CsNCl (P2₁/c)
functional: r2SCAN+rVV10 shifted to the HSE06 gap
principal refractive index at 589 nm (31° from a): 1.47
refractive index nb at 589 nm: 1.49
589 nm refractive index for polarization 19° off the c-axis: 1.52

FrAmF₆ (R3̄)
functional: r2SCAN shifted to the HSE06 gap
refractive index at 589 nm (E ⊥ c): 1.60
c-axis refractive index at 589 nm: 1.62

Ra₃P₆O₆N₈ (P3̄)
functional: r2SCAN shifted to the HSE06 gap
refractive index at 589 nm (E ⊥ c): 1.90
c-axis refractive index at 589 nm: 1.89

GeVO4 (I41md)
functional: r2SCAN+U shifted to the HSE06 gap
refractive index at 589 nm (E ⊥ c): 2.41
c-axis refractive index at 589 nm: 2.47

SrSb₂S₄ (Cc)
functional: r2SCAN+rVV10 shifted to the HSE06 gap
589 nm refractive index for polarization 56° off the c-axis: 3.12
refractive index nb at 589 nm: 3.22
principal refractive index at 589 nm (22° from a): 3.34

Cs₃AuO (P6₃/mmc)
functional: r2SCAN+rVV10 shifted to the HSE06 gap
refractive index at 589 nm (E ⊥ c): 2.26
c-axis refractive index at 589 nm: 2.42

CsPbErBr6 (P312)
functional: r2SCAN+rVV10 shifted to the HSE06 gap
refractive index at 589 nm (E ⊥ c): 1.90
c-axis refractive index at 589 nm: 1.85

K3NaZr2Te6 (C2/m)
functional: r2SCAN+rVV10 shifted to the HSE06 gap
refractive index at 589 nm for light polarized along a: 3.81
refractive index nb at 589 nm: 3.67
refractive index n for 589 nm light polarised normal to (001): 3.54

CaNiMnO(PO₄)₂ (Pnma)
functional: r2SCAN+U shifted to the HSE06 gap
refractive index at 589 nm for light polarized along a: 1.96
refractive index nb at 589 nm: 1.94
c-axis refractive index at 589 nm: 1.95

RaFeOsO6 (P312)
functional: r2SCAN+U shifted to the HSE06 gap
refractive index at 589 nm (E ⊥ c): 2.50
c-axis refractive index at 589 nm: 2.62

AgIn₂PSe₂ (I4̄m2)
functional: r2SCAN+rVV10 shifted to the HSE06 gap
refractive index at 589 nm (E ⊥ c): 2.96
c-axis refractive index at 589 nm: 3.13

La₂GeWO₈ (I4̄)
functional: r2SCAN shifted to the HSE06 gap
refractive index at 589 nm (E ⊥ c): 2.06
c-axis refractive index at 589 nm: 2.01

monoclinic Na₂Co₂TeO₆
functional: r2SCAN+U shifted to the HSE06 gap
refractive index n for 589 nm light polarised normal to (001): 1.77
principal refractive index at 589 nm (7° from a): 1.91
index of refraction at 7° to the b-axis for a wavelength of 589 nm: 1.92

CsCdHSe₂ (Cmme)
functional: r2SCAN+rVV10 shifted to the HSE06 gap
refractive index at 589 nm for light polarized along a: 2.32
refractive index nb at 589 nm: 2.42
c-axis refractive index at 589 nm: 2.52

Sm2UO6 (Immm)
functional: r2SCAN shifted to the HSE06 gap
refractive index at 589 nm for light polarized along a: 2.38
refractive index nb at 589 nm: 2.35
c-axis refractive index at 589 nm: 2.39

RbYCoCl₆ (C2)
functional: r2SCAN+U+rVV10 shifted to the HSE06 gap
c-axis refractive index at 589 nm: 1.68
refractive index at 589 nm for light polarized along a: 1.70
refractive index nb at 589 nm: 1.70

Pt2GeO6 (C2/m)
functional: r2SCAN+rVV10 shifted to the HSE06 gap
589 nm refractive index for polarization 40° off the c-axis: 2.08
refractive index nb at 589 nm: 2.57
principal refractive index at 589 nm (45° from a): 2.64

Cs₃La₂DyTe₆ (C2/m)
functional: r2SCAN+rVV10 shifted to the HSE06 gap
refractive index n for 589 nm light polarised normal to (001): 2.57
refractive index nb at 589 nm: 2.77
refractive index at 589 nm for light polarized along a: 2.77

LaSmCr2O8 (I-4m2)
functional: r2SCAN+U shifted to the HSE06 gap
refractive index at 589 nm (E ⊥ c): 2.07
c-axis refractive index at 589 nm: 2.19

TlH2PO3Se (Cm)
functional: r2SCAN shifted to the HSE06 gap
589 nm refractive index for polarization 41° off the c-axis: 1.99
refractive index nb at 589 nm: 2.13
principal refractive index at 589 nm (24° from a): 2.17

Rb₂Ba₂UO₆ (C2/m)
functional: r2SCAN shifted to the HSE06 gap + SOC
refractive index n for 589 nm light polarised normal to (001): 1.74
refractive index at 589 nm for light polarized along a: 1.81
refractive index nb at 589 nm: 1.83

TlCoCrSe₃ (P2₁/m)
functional: r2SCAN shifted to the HSE06 gap
principal refractive index at 589 nm (7° from a): 3.37
refractive index nb at 589 nm: 3.59
refractive index at 589 nm approximately along c*: 3.89

LaBO₃ (Cmcm)
functional: r2SCAN shifted to the HSE06 gap
refractive index at 589 nm for light polarized along a: 1.83
refractive index nb at 589 nm: 1.83
c-axis refractive index at 589 nm: 1.84
expt.: LaBO3 (Pnma): refractive index 1.8 (at 589 nm, least principal value), refractive index 1.8 (powder, at 589 nm, least principal value, grain immersion in white light)

C5H8IN3 (P21/c)
functional: r2SCAN+rVV10 shifted to the HSE06 gap
589 nm refractive index for polarization 54° off the c-axis: 1.88
principal refractive index at 589 nm (14° from a): 1.96
refractive index nb at 589 nm: 2.14